{"formula": "gamma-GaSe", "sg": "R3m", "case": "sheet, 3 layers", "xc": "PBEsol+D3(BJ)", "remark": "doubtful", "electron affinity [eV]": 3.88, "lab value": "GaSe (phase not stated): electron affinity = 3.35 eV"}
{"formula": "Al4InGaTe2Se4", "case": "freestanding sheet", "xc": "DFT-PBEsol", "remark": "doubtful", "electron affinity [eV]": 3.85}
{"formula": "Ga5As4Sb(11-20) surface", "sg": "No. 160", "case": "4.1 Å film", "xc": "DFT-PBE", "electron affinity [eV]": 3.79}
{"formula": "Li2ScBiS4(010) surface", "sg": "No. 12", "case": "9.5 Å film", "xc": "HSEsol", "electron affinity [eV]": 3.83}
{"formula": "Ga2AlP3(11-20) surface", "sg": "No. 156", "case": "3.9 Å film", "xc": "DFT-PBE", "electron affinity [eV]": 3.73}
{"formula": "SnSi2", "sg": "C2/m", "case": "(100) surface, 6.2 Å film, hydrogen-capped", "xc": "SCAN", "electron affinity [eV]": 3.69}
{"formula": "MoSSe", "sg": "No. 156", "case": "freestanding sheet, 2 layers", "xc": "DFT-HSE06", "electron affinity [eV]": 4.42}
{"formula": "GaAl2AsSb2(11-20) surface", "sg": "No. 156", "case": "4.3 Å film", "xc": "DFT-PBE", "electron affinity [eV]": 3.66}
{"formula": "α-GeSe", "sg": "Pnma", "case": "sheet, 1 layer", "xc": "rSCAN", "electron affinity [eV]": 3.37, "lab value": "GeSe (Pnma): electron affinity = 4.27 eV (ionisation energy less the band gap)"}
{"formula": "chalcopyrite silver aluminum disulfide(110) surface", "case": "6.0 Å film", "xc": "PW91", "electron affinity [eV]": 4.33}
{"formula": "lead(II) selenide (PbSe)", "sg": "No. 63", "case": "freestanding sheet, 1 layer", "xc": "DFT-PBEsol", "electron affinity [eV]": 3.24, "lab value": "PbSe (Fm-3m): electron affinity = 4.2 eV"}
{"formula": "YAl3N4", "sg": "P3m1", "case": "(11-20) surface, 8.2 Å film", "xc": "DFT-HSE06", "electron affinity [eV]": 2.06}